Simulation summary

Compound, Symmetry, System, Functional, Remark, Result, experimental value
tetragonal Au3Ca2Ga4Ni, "P-4m2, No. 115", "ε_biax = +3.6% in the (100) plane, all other strains zero", r2SCAN+rVV10, -, electronic density of states near the Fermi level (within about 0.2 eV) 0.465 states/eV per atom; half-trace of the in-plane stress tensor (compression negative) 6.369 GPa, -
rhombohedral cesium tin fluoride (CsSnF3), "R3c, No. 161", same cell size and shape as CsPbF3, DFT-PBEsol, -, hole conductivity effective mass (directional harmonic mean) 0.886 m_e, -
rhombohedral I2SeSr2, "R-3m, No. 166", -, LDA (VWN), -, electron effective mass m* 0.77 m_e, -
orthorhombic Cu4Pd, "Immm, No. 71", -, DFT-r2SCAN, -, ΔH_f -0.06 eV/atom, -
Ca2LuPt7P3, I-4m2, -, HSEsol, -, calculated E_gap 0.00 eV, -
monoclinic Ge2NiPt, "P21/m, No. 11", same cell size and shape as CoNiGe2, DFT-PBEsol, -, electronic density of states near the Fermi level (within about 0.2 eV) 0.216 states/eV per atom, -
monoclinic Ag2HgSSiTe3, "Cm, No. 8", -, DFT-HSE06, -, calculated lowest direct band-gap energy E_dir 1.117 eV; hole conductivity effective mass (directional harmonic mean) 0.257 m_e, -
tetragonal CaS2Sn, "P4/nmm, No. 129", relaxed from the Pmn2_1 phase, PET-OMat-S (machine-learned potential), -, structural energy difference relative to the P21/m form 0.08 meV per atom, -
Ba2NiOsO6, Fm-3m, -, DFT-PBEsol, -, D_calc 8.112 g/cc; mean NN distance 2.127 Å; cell length a 7.976 Å; avg. NN distance at the Ni site (4 neighbors) 2.048 Å, "a = 8.043 Å (295 K, synchrotron X-ray powder diffraction)"
tetragonal Hg3Mg2Te5, "I-4m2, No. 119", -, DFT-r2SCAN, without LO-TO splitting, ω_max(Γ) 272 cm⁻¹, -
tetragonal Co2FeRh, "I-4m2, No. 119", same cell size and shape as FeIr2Rh, v2-sregTM, -, calculated E_gap 0.00 eV, -
rhombohedral graphite (carbon), -, uniaxially strained by +0.5% along [11-20], DFT (LDA), -, mean atomic volume 8.4 Å3/atom, unstrained C (R-3m): volume = 8.74 Å³/atom (diffraction)
monoclinic CoIr2PtSi4, "Pm, No. 6", -, DFT-PBEsol, -, electronic density of states near the Fermi level (within about 0.2 eV) 0.253 states/eV per atom, -
monoclinic hafnium trisulfide (HfS3), "P21/m, No. 11", uniaxially strained by -1.5% along [100], HSE06+D3, -, calculated lowest direct band-gap energy E_dir 2.015 eV; hole conductivity effective mass (directional harmonic mean) 0.697 m_e; ΔE vs. the undeformed cell 1.863 meV per atom; axial stress under uniaxial loading (tensile positive) -1.817 GPa, "HfS3 (monoclinic ZrSe3-type, P21/m): smallest direct gap = 2.3 eV (nanostructure, UV-vis-NIR absorption)"
tetragonal FeGe2MnY, "I-4m2, No. 119", (001) in-plane biaxial strain of +1.5%, DFT-r2SCAN, -, net magnetization 1.22 Bohr magnetons per atom, -
LaYSbBi, R3m, -, PET-OMAD-S (machine-learned potential), -, elastic stiffness coefficient c44 40.32 GPa; ν (Hill average) 0.332; v_L (polycrystal) 3.304 km/s; isotropic aggregate V_S 1.658 km/s; Debye temperature from elastic constants 174.1 K, -
monoclinic Pt3Si, -, (100) in-plane biaxial strain of -3%, PET-OMat-S (machine-learned potential), -, mean atomic volume 14.9 Å3/atom, -
NbPt3, Pm-3m, -, optB88-vdW, -, bulk modulus 252 GPa, -
antiperovskite tetracobalt nitride, -, uniaxially strained by +2% along [001], DFT-PBEsol, -, ΔE vs. the undeformed cell 4.469 meV per atom; axial stress under uniaxial loading (tensile positive) 7.179 GPa, -
CuSnBi, P-43m, -, PET-OMat-S (machine-learned potential), -, mean atomic volume 25.0 Å3/atom, -
cubic CoMn, "Pm-3m, No. 221", "ε = +4.5% along [001], all other strain components zero", WC, -, electronic density of states near the Fermi level (within about 0.2 eV) 0.910 states/eV per atom; average electron speed at the Fermi level 3.111 10⁵ m/s; near-E_F spin polarization 82.43 %; max. atomic spin moment m_s 2.755 μB, -
tetragonal CdF6MgTl2, "P4/mmm, No. 123", 12 GPa, DFT-r2SCAN, doubtful, hole conductivity effective mass (directional harmonic mean) 0.824 m_e, -
cubic Co2ErZr, "Fm-3m, No. 225", -, DFT (LDA), -, net magnetization 0.00 Bohr magnetons per atom, -
ZnTaVO6, Cm, -, DFT-r2SCAN, -, ΔH_f -2.54 eV/atom, -